First-principles data

formula & symmetry & system & method & result & experiment \\
\hline
tetragonal Cs$_2$FeF$_4$ & I4/mmm & - & r²SCAN+U & net moment 0.0 μB/atom & - \\
cubic Be$_5$Al$_3$B$_4$ & P$\bar{4}$3m & - & DFT-PBE & volume 10 Å³/atom & - \\
tetragonal La$_2$Au$_3$Ga$_5$ & P4mm & - & DFT-r2SCAN & volume 21 Å³/atom & - \\
orthorhombic Sr$_8$YNi & Cmcm & - & DFT-r2SCAN & net moment 0.0 μB/atom & - \\
hexagonal CsV$_3$Bi$_4$Te & P6/mmm & - & DFT-r2SCAN & energy of formation -0.3 eV/atom & - \\
BaFe2Se2S2 & Cm & - & r²SCAN linear response, mean field & mean-field Néel temperature by linear response 2018 K & - \\
RbLi2I3 & P-4m2 & - & r²SCAN+rVV10 & density 3.78 g/cm³; energy above competing phases 10 meV/atom; cohesive energy 2.88 eV/atom & - \\
tetragonal Mn$_3$In & I4/mmm & - & DFT-r2SCAN & volume 17 Å³/atom & - \\
tetragonal Ce$_6$GdTh & I4mm & - & DFT-r2SCAN & energy of formation 0.1 eV/atom & - \\
Ca2Au4CdSn & Amm2 & - & DFT-r2SCAN & net moment 0.0 μB/atom & - \\
orthorhombic TaNiB & Cmcm & - & DFT-PBE & bulk modulus 255 GPa & - \\
tetragonal ThSnI & P4/nmm & - & DFT-r2SCAN & bulk modulus 29 GPa & - \\
cubic cobalt chloride (CoCl$_2$) & Fd$\bar{3}$m & - & r²SCAN+U & calculated band gap 2.9 eV & CoCl2 (R-3m): optical gap 3.35 eV (single crystal, charge-transfer absorption edge) \\
hexagonal SrCa$_2$Ga$_6$ & P6/mmm & - & DFT-r2SCAN & volume 24 Å³/atom & - \\
LiFe2SbO6 & Pnn2 & - & r²SCAN+U & calculated least direct gap 2.48 eV & - \\
tetragonal TlIn$_3$Se$_4$ & P4/nbm & - & DFT-PBEsol & density 6.69 g/cm³; states at Fermi level 0.01 per eV per atom & - \\
tetragonal BaCu$_2$Si$_2$ & P4/nmm & - & DFT-r2SCAN & energy of formation -0.2 eV/atom & - \\
tetragonal YMnGe & P4/nmm & - & DFT-r2SCAN & energy of formation -0.7 eV/atom & - \\
hexagonal TbAuGe & P6$_3$mc & - & DFT-PBE & shear modulus 45.7 GPa; Young's modulus 118 GPa & - \\
tetragonal Ni$_4$CoO$_5$ & I4/m & - & r²SCAN+U & largest atomic moment 2.57 μB; magnetisation 0.00 T; lead of parallel spins over the best other order -100 meV per magnetic atom & - \\
Co2SnGeTe2 & P21 & - & DFT-PBE & net moment 0.0 μB/atom & - \\
orthorhombic Y$_3$Pd$_4$Si$_4$ & Immm & compare: mixture & PBEsol against the same mixture & energy in PBEsol above the mixture of its competing phases 22 meV per atom & - \\
orthorhombic W$_3$Se$_2$S$_4$ & Cmcm & - & r²SCAN+rVV10 & net moment 0.0 μB/atom & - \\
hexagonal Ti$_3$Tc$_3$Ge$_2$Si & P$\bar{6}$2m & - & DFT-r2SCAN & net moment 0.0 μB/atom & - \\
rhombohedral nickel aluminate (NiAl$_2$O$_4$) & R3m & - & r²SCAN+U & density 4.46 g/cm³; energy above competing phases 58 meV/atom & NiAl2O4 (cubic, Fd-3m): density 4.45 g/cm³ (theoretical density) \\
hexagonal LiLaMnTe$_3$ & P6$_3$22 & - & DFT-r2SCAN & largest atomic moment 4.51 μB; magnetisation 0.00 T; lead of parallel spins over the best other order -33 meV per magnetic atom & - \\
monoclinic Cs$_2$ZnMnO$_4$ & Pc & - & r²SCAN+U & largest atomic moment 2.45 μB; magnetisation 0.24 T; lead of parallel spins over the best other order 9 meV per magnetic atom & - \\
orthorhombic RbInH$_2$ & Pmma & - & DFT-r2SCAN & net moment 0.0 μB/atom & - \\
monoclinic FeMoO(PO4) & C2/c & - & DFT-r2SCAN & largest atomic moment 3.46 μB; magnetisation 0.00 T; lead of parallel spins over the best other order -58 meV per magnetic atom & - \\
triclinic AgHg$_2$AuO$_4$ & P$\bar{1}$ & - & vdW-DF3-opt2 & energy of formation -0.3 eV/atom & - \\
cubic Ti$_{13}$Al$_3$H$_4$ & Im$\bar{3}$m & - & DFT-r2SCAN & density 4.31 g/cm³; energy above competing phases 22 meV/atom; cohesive energy 4.37 eV/atom; states at Fermi level 0.72 per eV per atom & - \\
monoclinic (AsBr3)2(As4O4Se2) & C2 & - & r²SCAN+D4 & volume 30 Å³/atom & - \\